Simulation summary

crystal & space group & system & method & remark & result & observed \\
\hline
thortveitite (Sc2Si2O7) & C2/m & Ti substituting for Sc, 1 in 6 & GGA-PBE & - & a-axis lattice constant 6.534 Å; length of lattice vector b 8.571 Å; c 4.724 Å; average bond length at the dopant site (6 nearest neighbors) 2.090 Å; change in cell volume per atom -0.813 % & - \\
α-SnO & - & ultrathin sheet, 3-layer stack & PBEsol+D3(BJ) & - & ionization energy 4.23 eV & SnO (P4/nmm): ionisation energy 4.65 eV (film, p-type, measured in air, photoelectron spectroscopy in air) \\
TaMoTe$_3$Se & - & ultrathin sheet & GGA-PBEsol & - & mixing enthalpy ΔH$_{mix}$ with respect to TaMoTe$_4$ and TaMoSe$_4$ in the same 2D structure 17.75 meV per atom & - \\
Sc4InAlN6 & Cm & - & GGA-PBEsol & - & a-axis lattice constant 10.36 Å; length of lattice vector b 3.153 Å; c 8.902 Å & - \\
ordered PbZr$_{0.5}$Ti$_{0.5}$O$_3$(010) & Amm2 & 12.0 Å thick layer & GGA-PBEsol & - & ionization energy 5.49 eV & - \\
bixbyite Sc$_2$O$_3$ & - & neutral missing Sc atom (site 1 of 2), Sc-rich environment, 40 atoms per supercell & GGA-PBEsol & - & ΔE$_f$ 14.01 eV & - \\
Fe$_2$Ni$_3$ & Immm & - & GGA-PBE & - & density of states within about 0.4 eV of the Fermi energy 0.921 states/eV per atom; spin polarization P close to the Fermi level -53.75 %; maximum spin magnetic moment on a single atom 2.683 μB & - \\
PtGe$_2$(010) & Pnnm & 12.4 Å thick layer & GGA-PBEsol & - & work function Φ 4.63 eV & - \\
ordered Ta$_{0.5}$Nb$_{0.5}$N & Pmm2 & substitutional C on the N site (next to 4 Nb and 2 Ta), x_C = 6.25% & GGA-PBEsol & - & a-axis lattice constant 2.862 Å; length of lattice vector b 2.935 Å; c 5.087 Å; average bond length at the dopant site (6 nearest neighbors) 2.215 Å; change in cell volume per atom 0.262 % & - \\
SnSSe & P63mc & under +0.75% of biaxial strain in the (0001) plane (on the ordered crystal's own axes) & HSE06+D3(BJ) & - & theoretical largest energy gap near the Fermi level 1.314 eV; theoretical ε(lowest unoccupied) − ε(highest occupied) 1.314 eV & SnSSe (alloy, P-3m1): band gap 1.59 eV (nanostructure, diffuse reflectance) \\
Ni2In-type MnNiGe & - & - & GGA-PBE & - & theoretical band gap 0.00 eV & - \\
Pb$_3$CdSe$_2$Te$_2$ & R3m & - & PET-OMat-S (machine-learned potential) & - & compression modulus 43 GPa & - \\
Li$_4$MoCrO$_8$ & Amm2 & neutral missing Li atom (site 2 of 3), simulation box of 28 atoms & GGA-PBEsol & - & net magnetic moment of the simulation cell (spin only) 0.963 μB; maximum spin magnetic moment on a single atom 0.162 μB & - \\
Ba2AlNbO6 & P4/mmm & neutral O vacancy (next to 2 Nb), 30-atom cell & AM05 & doubtful: the moment doesn't fit the electron count, so bands are partly filled on this k-mesh & net magnetic moment of the simulation cell (spin only) 1.247 μB; maximum spin magnetic moment on a single atom 0.346 μB & - \\
brucite-type H$_2$CoO$_2$ & - & ultrathin sheet, 1 ML & rev-vdW-DF2 & - & spin polarization P close to the Fermi level -99.52 %; maximum spin magnetic moment on a single atom 2.606 μB & - \\
Ti$_3$Ta$_2$NbC$_6$ & C2/m & - & GGA-PBE & - & a-axis lattice constant 10.32 Å; length of lattice vector b 3.124 Å; c 8.820 Å; ρ 8.644 g/cm3; ⟨d$_{NN}$⟩ 2.192 Å; conventional unit-cell parameter β 115.1 deg & - \\
Ti2HfCN2 & Imm2 & (010) surface, 8.7 Å film & GGA-PBEsol & - & ⟨d$_{NN}$⟩ 2.077 Å; z$_{max}$ − z$_{min}$ of the slab's atomic positions 6.615 Å; shortest interatomic distance 1.989 Å & - \\
ReSSe & P$\bar{3}$m1 & ultrathin sheet, 1 ML & PBE+D3(BJ) & doubtful & work function Φ 4.29 eV & - \\
In$_2$GaSb$_3$ & P3m1 & neutral Sb-on-In antisite defect (site 1 of 2), 24-atom supercell under +2% (0001) biaxial strain ({111} of the parent cubic lattice), pure-element chemical potentials & GGA-PBEsol & - & ΔE$_f$ 1.31 eV & - \\
A15 Cr$_3$Si & - & substitutional Ga on the Si site, x_Ga = 12.5% & GGA-PBE & - & density of states within about 0.4 eV of the Fermi energy 0.710 states/eV per atom & - \\
monoclinic Cu$_2$SnS$_3$(010) & - & 5.7 Å thick layer & GGA-PBEsol & doubtful & work function Φ 4.95 eV & - \\
SiGe5N8 & Pm & - & GGA-PBEsol & doubtful & E$_{form}$ -0.38 eV/atom & - \\
Ge2SSe & - & sheet & rev-vdW-DF2 & doubtful: the k-points may have missed a band edge, or a crossing of bands & CBM depth below vacuum 3.43 eV & - \\
Mg$_2$ZnSi$_2$ & P2/c & - & GGA-PBEsol & - & E$_{form}$ 0.07 eV/atom & - \\
GaAlO$_3$ & R$\bar{3}$ & - & r2SCAN meta-GGA & doubtful: it includes the strain energy of another functional's geometry & E$_{form}$ -2.73 eV/atom & - \\
InAlPAs & R3m & (11-20) surface, 8.1 Å film & HSE06@PBE & - & theoretical E$_g$^dir 2.213 eV & - \\
WN(10$\bar{1}$0) & P6$_3$mc & 10.1 Å thick layer & GGA-PBEsol & - & work function Φ 4.97 eV & WN (phase not stated): work function 5 eV \\
Ag(001) & - & 6.2 Å thick layer & SCC-DFTB (tight binding) & - & density of states within about 0.2 eV of the Fermi energy 0.425 states/eV per atom & - \\
ordered MoS$_{1.25}$Te$_{0.75}$ & P3m1 & neutral missing Mo atom (site 1 of 4), vs. pure elements, 36 atoms/cell & PBE+D3(BJ) & - & ΔE$_f$ 4.02 eV & - \\
2H-SiC & P6$_3$mc & - & PBE0 & - & theoretical largest energy gap near the Fermi level 3.933 eV; theoretical ε(lowest unoccupied) − ε(highest occupied) 3.933 eV & band gap 3.3 eV (2H, indirect) \\
baddeleyite (ZrO$_2$) & - & - & SevenNet-l3i5 (machine-learned potential) & - & atomic volume 12.2 A^3/atom & volume 11.74 Å³/atom (diffraction) \\
AgAu & P4/mmm & - & GGA-PBE & doubtful & density of states within about 0.2 eV of the Fermi energy 0.228 states/eV per atom & - \\